amorphous-phase Ga<sub>2</sub>O<sub>3</sub>, O atom (bonded to 4 Ga; 3.22 Å from the defect) at interstitial H (charge -1; as a hydroxyl; nearest metals Ga at 2.6 Å, Ga at 2.6 Å, Ga at 2.8 Å, Ga at 2.9 Å and Ga at 3.1 Å) by r²SCAN (remark: not checked against measurements; a learned potential made the glass; metals trap two of the electrons, and in HSE06 such forms are almost never as stable as charge +1; includes a lasting rearrangement of the glass; without the cell's charged background, about 0.2 eV higher per unit of positive charge; with the core hole its sign may differ) → O 1s binding energy shift without final-state effects, relative to the O average in the defect-free film -0.56 eV, O 1s binding energy shift in the initial-state approximation, relative to the same atom without the defect -0.16 eV
cyclo[CH(Si)CHCHCHCH](ads) on CoSi<sub>2</sub>(110), Co/Si-terminated by rev-vdW-DF2 → shortest adsorbate-to-substrate Si–Co bond distance 2.54 Å, shortest Si-Si bond length at the adsorbate/surface interface 2.59 Å, d_Si–C of the adsorbed species 1.96 Å, r<sub>max</sub>(C–C), adsorbate-internal bonds 1.49 Å
the gas-phase protolysis IrF6 + HCOOH → Ir(HCOO)F5 + HF by CCSD(T)//ωB97X-D3(BJ) (remark: the same calculation in ωB97M-V missed its lab check on transition metals' reaction enthalpies; strong spin-orbit coupling is left out) → 298 K reaction enthalpy 48.3 kJ/mol
cyclo[C(C(CH<sub>2</sub>)<sub>2</sub>)CHCHC(CH<sub>3</sub>)CHCH]* → cyclo[C(C(CH<sub>2</sub>)<sub>2</sub>)CCHC(CH<sub>3</sub>)CHCH]* + H* on Ru(10-15) by harmonic transition-state theory on RPBE//rev-vdW-DF2 → log₁₀ of the forward rate constant k<sub>f</sub> (s⁻¹) at 200 °C 3.1, log₁₀ of the forward rate constant k<sub>f</sub> (s⁻¹) at 300 °C 4.7, log₁₀ of the forward rate constant k<sub>f</sub> (s⁻¹) at 400 °C 5.8, log10 of the reverse rate coefficient in s⁻¹ per surface site at 300 °C, for unit coverages of the reacting species 6.0
zincblende gallium phosphide, hydrogen at an interstitial site, q = +1 by PBEsol (partly with r2SCAN force constants) + T-matrix (remark: not checked against measurements; the defect's scattering is probably a little low; a weak resonance can come from the cell's size; rough, as an atom is too loosely held to be harmonic) → phonon-scattering resonance frequency f<sub>res</sub> 1.5 THz
clean monoclinic HfO<sub>2</sub>(-111), ordered monolayer of the phosphonic acid C2H7O3P (R-PO(OH)2 → RPO3H* + H*, R = ethyl, H* on a surface anion), 4.58 molecules/nm², 2 per cell by rev-vdW-DF2 (remark: not checked against measurements; a proton has passed between the heads, so the equation gives their average form) → monolayer formation energy per molecule from the uncoated substrate and the vapor (negative values favorable) -2.88 eV, SAM formation energy per area vs the unfunctionalized surface and gas-phase precursor (favorable when negative) -13.2 eV/nm²
polar o-Hf<sub>0.5</sub>Zr<sub>0.5</sub>O<sub>2</sub> with 3.12% of the cations replaced by Mg and 1.56% of the O sites left vacant as compensation, (001) thin film under -1% epitaxial strain, equal biaxial, one Zr<sub>16</sub>Hf<sub>15</sub>MgO<sub>63</sub> SQS supercell, single-domain, Cartesian 1 along the longest lattice vector of the polar cell, 3 along +P with fluorite as the zero of polarization by GGA-PBEsol (remark: not checked against measurements) → piezoelectric tensor component e<sub>33</sub> -0.94 C m⁻², piezoelectric tensor component e<sub>31</sub> -0.89 C m⁻², piezoelectric tensor component e<sub>32</sub> -1.50 C m⁻², piezoelectric tensor component e<sub>15</sub> -0.10 C m⁻², piezoelectric tensor component e<sub>24</sub> 0.79 C m⁻²
amorphous Ga-Zn oxide (Ga:Zn = 1:2), Zn atom (bonded to 4 O at 1.90 to 2.25 Å), defect-free, quenched sample 2 by r²SCAN (remark: such values missed their lab check; a learned potential made the glass) → ⁶⁷Zn quadrupole coupling C_Q (eQV_zz/h) -26.2 MHz, quadrupolar asymmetry 0.87
clean m-ZrO<sub>2</sub>(-111), surface O atom (bonded to 3 Zr, and to C of the adsorbate; 0.3 Å below the adsorbate-free surface's top heavy atom) beside intact adsorbed HCOOH, adsorbed at a surface density of 0.75 × 10¹⁴ per cm² by PBEsol ΔSCF on r2SCAN+rVV10 geometries (remark: its lab check passed, but had no case like this; at best metastable, as a reacted form is lower) → E<sub>B</sub>(O 1s) (adsorbate-free surface E<sub>vac</sub> = 0, calibrated to one experimental line) 536.89 eV, ΔBE(O 1s) vs. the substrate peak 1.55 eV
wurtzite Al<sub>0.67</sub>Sc<sub>0.33</sub>N alloyed with Zn at 8.33% of the metal sites and O at 8.33% of the non-metal sites, fully relaxed, single Al<sub>28</sub>Sc<sub>16</sub>Zn<sub>4</sub>N<sub>44</sub>O<sub>4</sub> SQS by r²SCAN → clamped static relative permittivity perpendicular to the c axis 9.49, clamped static relative permittivity along the c axis 16.22
the reaction Ta(CH3)2(NH2)Cl2* → Ta(CH3)2(NH)Cl2* + H* on N-terminated ε-TaN(10-11) by rev-vdW-DF2 (remark: this method missed its lab check; a reactant or product has no intact minimum) → activation energy from the adsorbed reactant 1.15 eV
tantalum phosphide [I4<sub>1</sub>md], unsupported 0.57-nm-thick nanosheet with (001) faces, made, asymmetric slab of 4 atomic layers, Ta-terminated top surface by RPBE on rescaled r2SCAN geometries (remark: functionals differ widely on its moments) → maximum atomic magnetic moment 0.60 μB, minimum atomic magnetic moment m<sub>min</sub> (negative when opposite to the largest moment) -0.01 μB, Σμ_i over all atoms in the 4-atom cell 0.68 μB
rhombohedral aluminum carbide [R-3m] by rev-vdW-DF2 (remark: not checked against measurements) → heat of formation -0.18 eV atom⁻¹; vs experiment: formation enthalpy -207 kJ/mol (at 298 K, by solution calorimetry)
amorphous InGaZnO<sub>4</sub> generated with a cooling rate of 270 K/ps, O atom (bonded to 1 In, 1 Ga and 2 Zn; 3.98 Å from the defect) at interstitial H (charge -1; as a hydroxyl; nearest metals Ga at 2.6 Å, Zn at 2.6 Å, Ga at 2.7 Å, Zn at 2.7 Å and In at 3.0 Å) by r²SCAN (remark: such values missed their lab check; a learned potential made the glass; it may ionize in a larger cell; metals trap two of the electrons, and in HSE06 such forms are almost never as stable as charge +1; includes a lasting rearrangement of the glass) → ¹⁷O quadrupole coupling C_Q (eQV_zz/h) -3.11 MHz, quadrupolar asymmetry 0.67
unsupported 6-cation-layer slab model of the rutile (P42/mnm) TiO<sub>2</sub> (100) surface, (2×2) surface cell of 54 Å², 3 HF adsorbed per side by one-shot HSE06 on r2SCAN+rVV10 orbitals and geometries (remark: not checked against measurements; these methods wrongly put other TiO2 phases below rutile) → relative energy (bulk P42/mnm rutile plus free HF at 0 K taken as zero) -85.0 meV per cation
hydroxylated tetragonal SrTiO3(001), SrO-ended, with 3.3 OH that bridge two Sr and 3.3 lattice OH per nm², etch step *Sr + *OH + HCl(g) + H2O(g) → *Sr-Cl + H2O(g) + H2O(g) (HCl turning OH into H2O, with H2O as the proton's relay, with its Cl going to Sr), 1.21 nm² cell by r2SCAN+rVV10 (remark: not checked against measurements; the surface is metastable, as it has a lower form) → energy of the separated products relative to the separated reactants -1.12 eV
reaction C6H6* → cyclo[CCHCHCHCHCH]* + H* on Si-terminated C54-TiSi2(111) precovered with 18.4 Si per nm², slab cell with a surface area of 1.36 nm² by RPBE//rev-vdW-DF2 (remark: the surface itself rearranges; the layer rearranges into a lower form than its reference; the layer is metastable; only an estimate, as no saddle converged; it binds differently on the clean surface) → E<sub>TS</sub>(covered) − E<sub>TS</sub>(clean), both relative to the gas phase -0.76 eV
a-InGaO (In:Ga = 1:1), O atom (bonded to 2 In and 1 Ga; 2.87 Å from the defect) at an O vacancy holding two H (charge 0; as two H on metals; the missing O was bonded to 2 In and 1 Ga; nearest metals Ga at 1.9 Å, In at 2.1 Å, In at 2.2 Å, Ga at 3.6 Å and In at 3.7 Å) by HSE06 on r2SCAN geometries (remark: such values missed their lab check; a learned potential made the glass) → ¹⁷O quadrupole coupling C_Q (eQV_zz/h) 5.39 MHz
amorphous Si<sub>40</sub>C<sub>44</sub>H<sub>60</sub> (SiC:H, [H] = 42 at.%), reaction Si-H + HCl → Si-Cl + H2 of one molecule with one Si-H bond, single representative bond, r = 1.48 Å, attacked Si: r(Si-H) = 1.48 Å, r(Si-C) = 1.85/1.87/1.89 Å, leaving H: bound to 1 Si by rev-vdW-DF2 on r2SCAN+rVV10 geometries (remark: not checked against measurements; the glass is a bond-switching model) → energy of the pre-reaction complex relative to the gas-phase molecule and the bare glass 0.11 eV
Zn-doped wurtzite AlN with 6.25% cation substitution and compensating N vacancies on 2.08% of N sites, stress-free, single Al<sub>45</sub>Zn<sub>3</sub>N<sub>47</sub> special quasirandom structure, collective polarization reversal through the hexagonal-BN-like intermediate by GGA-PBEsol → P<sub>s</sub> = ΔP/2 along the c axis 127.7 μC/cm²
Pd2Al [Pnma] by RPBE//rev-vdW-DF2 (remark: not checked against measurements; counts from a falsely ferromagnetic state of an element) → free energy of formation at 200 °C from harmonic phonons -0.802 eV atom⁻¹, free energy of formation at 300 °C from harmonic phonons -0.802 eV atom⁻¹, free energy of formation at 400 °C from harmonic phonons -0.801 eV atom⁻¹
Cl-covered Si(001)-2×1, reaction AsH3(g) + Cl* → AsH2* + HCl(g) (exchange with a surface group; the two bonds swap partners) at a surface Ge atom next to Si, 2.36 nm² cell by HSE06-D3(BJ)//r2SCAN+rVV10 with a CCSD(T) cluster correction (remark: not checked against measurements) → transition-state energy above the adsorbed reactants 0.96 eV, E<sub>TS</sub> relative to the separated reactants 0.78 eV, back-reaction barrier from the surface-bound products 0.71 eV
interstitial H near the interface of amorphous Al2O3 on amorphous In3GaZn2O8, 5.8 Å into the amorphous Al2O3 from interface 1, bonded to 1 O at charge +1, bonded to 2 Al at charge -1 by HSE (remark: one site in one model; this method missed its lab check) → isotropic H-1 hyperfine coupling constant of the atom with the largest spin density, charge state 0 1406.1 MHz
gaseous BHBr, name: bromohydridoboron by CCSD(T)//ωB97X-D3(BJ) (remark: not checked against measurements) → IP_vert 8.49 eV, adiabatic electron affinity (EA_a) 0.95 eV, vertical photodetachment energy of the anion 1.61 eV
the gas-phase dissociative ionization e⁻ + AlH(NCO) → AlH⁺ + NCO + 2 e⁻ by r2SCAN-D4//ωB97X-D3(BJ) (remark: not checked against measurements) → thermochemical threshold at 0 K 12.07 eV
wurtzite Al0.75Sc0.25N with Si on 6.25% of the cation sites and compensating vacancies on 2.08% of the cation sites, stress-free, one quasi-random Al32Sc12Si3N48 cell, single domain by LDA (remark: not checked against measurements) → piezoelectric tensor component e<sub>33</sub> 2.47 C m⁻², piezoelectric tensor component e<sub>31</sub> -0.64 C m⁻², piezoelectric tensor component e<sub>15</sub> -0.30 C m⁻², effective piezoelectric stress coefficient e<sub>31</sub>,f of a clamped film -2.02 C m⁻²
selenium diffusion along the Σ5 (310)[001] symmetric tilt grain boundary in fcc silver by r²SCAN (remark: this method missed its lab check) → segregation energy from the energetically most favorable site in bulk silver (negative if exothermic) -0.51 eV
near-interface N dangling bond back-bonded to three Ga for SiO<sub>2</sub> on polar GaN faces, 0.8 Å into the GaN from interface 2, the N face, (000-1), of GaN against SiO2, total charge 0, reaction: N• + H2 → N-H + H by RPBE (remark: one path at one site in one model; no saddle lies above both ends; not checked against measurements) → apparent reaction barrier measured from the isolated neutral dangling bond and gaseous H<sub>2</sub> 1.09 eV
a free-standing (101) film of 6 cation layers cut from tetragonal (P42/nmc) HfO2, indexed on a 3.6 × 3.6 × 5.2 Å cell, bare, doped with 2 In for Hf and 1 O vacancy per 45 Å² cell, dopants in the second cation layer by r2SCAN+rVV10 (remark: not checked against measurements; the doped film is only metastable; the k-mesh can miss a band edge) → ionization energy of the surface near the dopants 6.24 eV, VBM depth below the far-side vacuum level 7.16 eV, electron affinity of the surface near the dopants 2.45 eV, electron affinity (EA) at the face farther from the dopants 3.37 eV, theoretical electronic band gap (counting any surface states) 3.78 eV
gas-phase abstraction reaction of SnCl<sub>4</sub> with CH<sub>3</sub> to give SnCl<sub>3</sub> and CH<sub>3</sub>Cl by ωB97X-D3(BJ) → S(products) − S(reactants) at 298 K and 1 bar 23.1 J/(mol K), zero-point vibrational energy contribution to the heat of reaction 17.4 kJ/mol
the reaction TaCp(CO)4(g) + 2 SiH4(g) → TaSi2(s) + 5/3 CH3CHCH2(g) + 4 CO(g) + 3/2 H2(g) by RPBE//rev-vdW-DF2 (remark: this method missed its lab check, putting depositions too far uphill) → electronic contribution to the reaction energy 0.58 eV, Gibbs reaction energy at 200 °C, all gases at 1 bar each -2.21 eV, Gibbs reaction energy at 300 °C, all gases at 1 bar each -2.81 eV, Gibbs reaction energy at 400 °C, all gases at 1 bar each -3.40 eV
clean Mo(110), ordered monolayer of the phosphonic acid C12H24F3O3P (R-PO(OH)2 → RPO3H* + ½ H2, R = 12,12,12-trifluorododecyl), 4.09 molecules/nm², 2 per cell by BEEF-vdW on rev-vdW-DF2 geometries (remark: this kind of calculation missed its lab check; such changes were mostly too negative) → WF shift vs. uncoated substrate -0.36 eV